DFT results

Compound; Symmetry; Case; expt.; Method; Remark; Result
rhombohedral ordered Si0.2Ge0.8; R-3m; at 4.5 GPa; Si0.2Ge0.8 (diamond, random alloy, Fd-3m) at ambient pressure: band gap = 0.85 eV (300 K); WC; -; calculated energy gap 0.35 eV
S; C2/c; at 6 GPa; -; rev-vdW-DF2; -; effective mass of electrons 0.60 m_e
cubic TiYF6; Fm-3m; ε_biax = +0.5% in the (110) plane; -; GGA-PBEsol; -; total magnetic moment per atom 0.12 μ_B/atom
hexagonal ordered Cs2RbSb0.5P0.5; P-6m2; -; -; r²SCAN; -; effective mass of electrons 0.19 m_e
monoclinic SrBaNH; Cm; ε_biax = -2% in the (010) plane; -; PET-MAD-S 1.6+D3(BJ) (machine-learned potential); -; average volume per atom 20.3 Å³/atom
Ge5Sn; Cmmm; -; -; r²SCAN; doubtful: it includes the strain energy of another functional's geometry; ΔH_f 0.53 eV atom⁻¹
Ta5Sn2C3; R-3m; -; -; PET-OMat-S (machine-learned potential); -; "Voigt–Reuss–Hill shear modulus 86.32 GPa; Young's modulus (Voigt–Reuss–Hill average) 224.0 GPa; elastic constant C11 280.4 GPa; elastic constant C12 100.2 GPa; elastic constant C13 152.9 GPa; elastic constant C33 296.9 GPa"
matlockite-type GdOCl; -; +1.5% strain applied along the [001] axis; -; GAM; -; total magnetic moment per atom 2.33 μ_B/atom
cubic ReRb2Cl6; Fm-3m; -; -; SCAN; -; maximum local spin moment 2.255 Bohr magnetons
cubic InCoFeTi; F-43m; -; -; MACE-MPA-0 (machine-learned potential); -; average volume per atom 14.2 Å³/atom
monoclinic VBiSe4; C2/m; -; -; rev-vdW-DF2; -; "density 6.612 g cm⁻³; mean nearest-neighbor separation 2.571 angstrom; a 12.90 angstrom; b 3.664 angstrom; cell parameter along the c axis 7.007 angstrom; conventional-cell β 119.1 °"
In6PAs5; R3; -; -; GFN1-xTB (tight binding); -; "Voigt–Reuss–Hill shear modulus 15.99 GPa; Young's modulus (Voigt–Reuss–Hill average) 43.68 GPa; elastic constant C11 76.46 GPa; elastic constant C12 45.18 GPa; elastic constant C13 37.42 GPa; elastic constant C33 95.43 GPa"
monoclinic CHN5O3; Cc; -0.8% strain applied along the [001] axis; -; r2SCAN+rVV10; -; m_h* (harmonic average over directions) 4.151 m_e
ZnSe; P63/mmc; -; ZnSe (F-43m): volume = 22.55 Å³/atom (diffraction); HSE; -; average volume per atom 19.1 Å³/atom
Fe10AlGa5; Immm; -; -; GGA-PBEsol; -; "DOS within ~0.4 eV of E_F 0.839 states/eV per atom; spin polarization near E_F -53.87 %; maximum local spin moment 2.099 Bohr magnetons"
monoclinic ZrPbSi2O7; C2; keeping the CaZrSi2O7 lattice; -; evGW0@PBEsol; -; calculated E_g^dir 5.640 eV
trigonal W2NbS8; P-3m1; -; -; PBEsol+DMFT; -; "maximum PM-phase persistent d-shell moment 0.352 Bohr magnetons; instantaneous d-shell moment (maximum over sites) 1.711 Bohr magnetons; quasiparticle mass enhancement 1.165"
Y2WMoSn2C; Cm; -; -; DFT-LDA; -; calculated energy gap 0.00 eV
rhombohedral GaInS3; R3m; -; -; BEEF-vdW; -; effective mass of electrons 0.32 m_e
rhombohedral Au4BaSb2; R-3m; -; -; HSE; doubtful: it includes the strain energy of another functional's geometry; ΔH_f -0.41 eV atom⁻¹
orthorhombic Ru3AgNi2Pt2; Amm2; -; -; HSE; -; calculated energy gap 0.00 eV
WAgCoCu; F-43m; -; -; GGA-PBEsol; doubtful; total magnetic moment per atom 0.20 μ_B/atom
orthorhombic RhNb2; Fmmm; -; -; GGA-PBEsol; -; "DOS within ~0.2 eV of E_F 0.983 states/eV per atom; ⟨v_F⟩ 4.354 10⁵ m/s; Voigt–Reuss–Hill shear modulus 56.63 GPa; Young's modulus (Voigt–Reuss–Hill average) 156.2 GPa; ν (Hill average) 0.379; longitudinal acoustic velocity (polycrystalline average) 5.426 km/s"
monoclinic Y3CaLi2S6; C2/m; -; -; GGA-PBEsol; -; average volume per atom 20.2 Å³/atom
cubic PtPu; Pm-3m; -; -; GGA-PBEsol; -; "DOS within ~0.2 eV of E_F 3.716 states/eV per atom; ⟨v_F⟩ 1.421 10⁵ m/s; spin polarization near E_F 88.60 %; maximum local spin moment 4.898 Bohr magnetons; energy per atom referenced to the Cmcm structure 48.56 meV per atom"
Cd2Zn5S5Se2; R3m; -; -; SG4; doubtful: it includes the strain energy of another functional's geometry; ΔH_f -0.64 eV atom⁻¹
RbNa5As2; Immm; -; -; BEEF-vdW; -; average volume per atom 33.1 Å³/atom
monoclinic BiBa5AsO2; Cm; keeping the Ba5BiSbO2 lattice; -; r²SCAN; doubtful; m_h* (harmonic average over directions) 1.586 m_e
MgLa2GeO6; R-3; -3% biaxial strain in the (0001) plane; -; r²SCAN; doubtful; m_h* (harmonic average over directions) 1.666 m_e
tetragonal HgLi3Ir8Ge4; I4/mmm; -; -; PET-OMAD-S (machine-learned potential); -; average volume per atom 13.7 Å³/atom
rhombohedral ordered Ge1.5Si0.5C3; R3m; -; -; revTPSS; -; DOS within ~0.2 eV of E_F 0.137 states/eV per atom
ZrTa2Fe3; P4/mmm; -1.2% biaxial strain in the (001) plane; -; PBEsol+DMFT; -; "maximum PM-phase persistent d-shell moment 0.595 Bohr magnetons; instantaneous d-shell moment (maximum over sites) 1.772 Bohr magnetons; quasiparticle mass enhancement 1.771"